First-principles data

SevenNet-l3i5 (machine-learned potential) gives Ca2Si (Fm-3m) an atomic volume of 30.7 Å³/atom. When SiC (R3m) at ambient pressure is measured, the volume is 10.35 Å³/atom (diffraction). non-SCC DFTB (tight binding) gives 4H-SiC (P6$_3$mc) (under 12 GPa pressure, initially P63mc polymorph no. 1) an atomic volume of 10.0 Å³/atom. DFT-PBE predicts that MoSi$_2$C$_3$ (Imm2) has an atomic volume of 11.4 Å³/atom. SevenNet-l3i5 (machine-learned potential) gives monoclinic GeBiSbTe₄ (No. 3) (biaxial ε∥ = -2.4%, (001) plane) an atomic volume of 33.2 Å³/atom. Experiment gives Lu2Si2O7 (C2/m) a volume of 12.51 Å³/atom (293 K, diffraction). MACE-MPA-0 (machine-learned potential) gives Lu2Si2O7 (C2/m) an atomic volume of 12.7 Å³/atom. DFT-r2SCAN gives SnPbAl$_2$O$_6$ (P4/mmm) an atomic volume of 13.7 Å³/atom. GFN1-xTB (tight binding) gives ordered Ge$_{0.75}$Si$_{0.25}$ (C2/m) (+3% [001] uniaxial strain) an atomic volume of 24.0 Å³/atom. PET-MAD-S 1.6+D3(BJ) (machine-learned potential) predicts that ordered Zr$_{0.5}$Ti$_{0.5}$O$_2$ (Pc) (+0.75% [100] uniaxial strain) has an atomic volume of 10.9 Å³/atom. DFT-PBEsol gives AlGa$_2$Sc$_3$N$_6$ (Cm) an atomic volume of 10.2 Å³/atom. SevenNet-0 (machine-learned potential) gives Al$_2$GaAsSb$_2$ (P3m1) (-1.5% equibiaxial strain in (0001)) an atomic volume of 27.2 Å³/atom. MACE-MPA-0 (machine-learned potential) gives Fe$_7$MnB$_4$ (Cmm2) (+1.2% equibiaxial strain in (001)) an atomic volume of 9.1 Å³/atom. DFT-PBE predicts that GaInAsSb (Pmm2) (+1% uniaxial strain along [010]) has an atomic volume of 30.0 Å³/atom. PET-OMat-S (machine-learned potential) predicts that Al$_{10}$CuTa (R-3) (+1% [0001] uniaxial strain) has an atomic volume of 16.2 Å³/atom. MACE-MPA-0+D3(BJ) (machine-learned potential) gives TiPbLa$_2$O$_6$ (R-3) (+2.4% equibiaxial strain in (0001)) an atomic volume of 15.3 Å³/atom. Measurements on unstrained TiSrO3 (Pm-3m) find a volume of 11.85 Å³/atom (diffraction). DFT-PBEsol predicts that cubic perovskite TiSrO$_3$ (+2% [110] uniaxial strain) has an atomic volume of 12.0 Å³/atom. DFT-PBEsol gives B$_2$NSb (R3m) an atomic volume of 11.8 Å³/atom. Experiment gives unstrained Ni3Fe (Pm-3m) a volume of 11.14 Å³/atom (diffraction). DFT-PBE predicts that L12 Ni3Fe (Pm-3m) (+1% biaxial strain in the (001) plane) has an atomic volume of 11.2 Å³/atom. MACE-MPA-0 (machine-learned potential) gives HfSi2N4 (R3m) (-3% biaxial strain in the (11-20) plane) an atomic volume of 10.1 Å³/atom. PET-MAD-S 1.6 (machine-learned potential) gives MgZnH3F (Amm2) an atomic volume of 9.9 Å³/atom. rigid-ion Morse (force field) predicts that ordered Mg$_{0.2}$Zn$_{0.8}$O (R-3m) (-0.5% equibiaxial strain in (0001)) has an atomic volume of 9.1 Å³/atom. DFT-PBEsol gives CSi$_5$ (Imm2) (at 2 gigapascals) an atomic volume of 16.0 Å³/atom. PBEsol+D3(BJ) predicts that ordered CdS$_{0.875}$Se$_{0.125}$ (P3m1) (+3% [1-100] uniaxial strain) has an atomic volume of 24.9 Å³/atom. DFT-PBEsol gives Ag$_5$Ir$_5$YNa (Cmm2) (at 12 gigapascals) an atomic volume of 16.9 Å³/atom. rigid-ion Morse (force field) gives ZrSnSr$_2$O$_6$ (Amm2) (at 4 gigapascals) an atomic volume of 13.6 Å³/atom. DFT-r2SCAN gives Zn$_2$MgTe$_3$ (Imm2) (+3% equibiaxial strain in (001)) an atomic volume of 31.0 Å³/atom. MACE-MPA-0 (machine-learned potential) predicts that BaCaTi₂O₆ (No. 99) (ε_[110] = +2%, uniaxial) has an atomic volume of 12.7 Å³/atom. Measurements on HfN (Fm-3m) find a volume of 11.53 Å³/atom (diffraction). DFT-PBE predicts that HfN (P-6m2) has an atomic volume of 12.0 Å³/atom. DFT-PBE predicts that Hf2CoPt3Si4 (P-4m2) (+3% biaxial strain in the (001) plane) has an atomic volume of 15.8 Å³/atom. DFT-PBEsol predicts that MoZrO$_5$ (Pm) (-1% equibiaxial strain in (010)) has an atomic volume of 13.3 Å³/atom. PBE+D3 gives AlGa$_6$Sb$_3$As$_4$ (R3m) an atomic volume of 26.0 Å³/atom. DFT-PBEsol predicts that Al$_6$NbW (C2/m) (at 8 gigapascals) has an atomic volume of 14.5 Å³/atom. DFT-PBEsol predicts that ordered W$_{0.6}$Mo$_{0.4}$ (Fmmm) has an atomic volume of 15.6 Å³/atom.